Nb2Ru3Co3 (P-4m2), -0.5% uniaxial strain along [100] | PET-OMat-S (machine-learned potential) | energy relative to the unstrained cell 0.193 meV/atom | uniaxial stress, positive in tension -0.847 GPa
ordered In$_{0.5}$Ga$_{0.5}$N (No. 31) | GFN1-xTB (tight binding) | volume 14.9 Å³/atom
Nb$_{3}$Pb (No. 221) | PBE | volume 19.7 Å³/atom [experiment: Nb3Pb (Pm-3n): volume 18.30 Å³/atom (diffraction)]
AlB2-type VB2 (P6/mmm), -1.6% uniaxial strain along [1-100] | PBE | lowest optical phonon at the zone centre (negative if imaginary) 461.4 cm⁻¹
ordered Si$_{1.5}$Ge$_{1.5}$N$_{4}$ (No. 6), under biaxial strain of +1.5% in the (010) plane | PBEsol (remark: doubtful) | energy relative to the unstrained cell 6.919 meV/atom
BaSrTi$_{2}$O$_{6}$ (No. 123), under biaxial strain of -1.5% in the (001) plane | PBE | energy relative to the unstrained cell 6.391 meV/atom | mean in-plane stress, positive in tension -5.304 GPa
KScHf$_{2}$O$_{6}$ (No. 38), pressure: 10 GPa | PET-MAD-S 1.6 (machine-learned potential) | volume 13.0 Å³/atom
NbV$_{6}$Ru$_{6}$B$_{8}$ (No. 175) | PBE | largest spin moment on one atom 0.000 μB
ordered Hf$_{0.5}$Ti$_{0.5}$Cl$_{4}$ (No. 3), +3% [001] uniaxial strain, lateral dimensions fixed | optB88-vdW | energy relative to the unstrained cell 1.691 meV/atom | uniaxial stress, positive in tension 0.645 GPa
Ga$_{2}$AlAs$_{3}$ (No. 44), under biaxial strain of +3% in the (001) plane | PET-OMat-S (machine-learned potential) (remark: without LO-TO splitting) | highest zone-center phonon 328 cm-1
Hf$_{2}$Ti$_{7}$ (No. 38) | AM05 | density of states within about 0.2 eV of the Fermi level 0.937 states/eV per atom
wurtzite SiGe (P63mc) | GFN1-xTB (tight binding) | volume 23.2 Å³/atom